First-principles data

compound; space group; system; functional; remark; volume [Å³/atom]; experimental value
rhombohedral Rb2CdSnBr6; R3; -; DFT (r2SCAN); -; 35; -
orthorhombic IrW3O8; Immm; -; TM; -; 11; -
cubic GaO; F-43m; -; GFN1-xTB (tight binding); -; 16; -
hexagonal YHfPt4Ge2; P-6m2; -; PET-OMat-S (machine-learned potential); -; 18; -
tetragonal Sc3ZnAlIn; I4/mmm; -; r2SCAN+D3(BJ)+SOC; -; 20; -
orthorhombic Cd2Hg2ZnTe5; Imm2; -; DFT-PBEsol; -; 33; -
trigonal Hg3Sb2AsP3; P31m; -; rVV10; -; 28; -
rhombohedral Hf2InC; R3m; -; DFT-PBEsol; -; 17; -
trigonal W2CuCS2; P3m1; -; HSE12s; -; 14; -
pyrochlore-type In2Si2O7; -; -; hybrid DFT (HSE06); -; 9; In2Si2O7 (C2/m): volume = 11.89 Å³/atom (300 K, diffraction)
CdSbO2F; P21/m; -0.5% biaxial strain in the (100) plane; SevenNet-l3i5+D3(BJ) (machine-learned potential); -; 16; -
RaCu2Cl6; Immm; -; HSEsol; doubtful: it relaxed to a cell whose proportions differ from the given one's by over 8%; 24; -
LiLa2NbO6; P21/c; -; DFT (r2SCAN); -; 13; -
rhombohedral ordered Sn0.5Ge0.5; R-3m; (0001) plane strained biaxially by -2%; GAM; -; 31; -
tetragonal K2Li2SeTe; P4mm; -; DFT (r2SCAN); -; 27; -
trigonal RbCaSbI6; P312; (0001) plane strained biaxially by +1.5%; SG4; -; 49; -
trigonal LiAlTe2; P3m1; -; WC; -; 26; -
monoclinic RbTlI2O6; Pm; -; SevenNet-l3i5 (machine-learned potential); -; 20; -
orthorhombic HfRu2TiO8; Cmm2; -; DFT (r2SCAN); -; 11; -
tetragonal LiNaMoO4; I-4; -; r2SCAN+D3(BJ); -; 16; -
Ga2S2Te; Cc; -3% uniaxial strain along [100]; r2SCAN+SOC; -; 26; -
orthorhombic PtMn3B2; Fmm2; -; MACE-MPA-0 (machine-learned potential); -; 10; -
tetragonal Hf5Hg; P4/mmm; -; hybrid DFT (HSE06); -; 22; -
Ba5Ta4O15; P-3m1; +2% biaxial strain in the (0001) plane; PET-OMAD-S+D3(BJ) (machine-learned potential); -; 14; unstrained Ba5Ta4O15 (P-3m1): volume = 14.29 Å³/atom (298 K, diffraction)
tetragonal AgF; I4/mmm; -; r2SCAN+rVV10; -; 15; AgF (Fm-3m): volume = 14.89 Å³/atom (diffraction)
monoclinic Rb2HOBr; P21/m; +0.5% axial strain in the [001] direction; DFT-PBEsol; -; 26; -
trigonal InAl2N3; P3m1; (10-10) plane strained biaxially by +0.75%; DFT-PBEsol; -; 12; -
tetragonal Cu3Sn; I4/mmm; -; TM; -; 14; Cu3Sn (Cmcm): volume = 14.29 Å³/atom (293 K, diffraction)
trigonal Cd6SSe5; P3m1; -; AM05; -; 28; -
cubic IrPdCuGa; F-43m; pressure: 2.5 GPa; DFT-PBEsol; -; 13; -
tetragonal MnZn3Te4; P-42m; (110) plane strained biaxially by +0.8%; DFT (r2SCAN); -; 30; -
orthorhombic KHfF5; Immm; -; r2SCAN+D3(BJ)-ATM; -; 20; -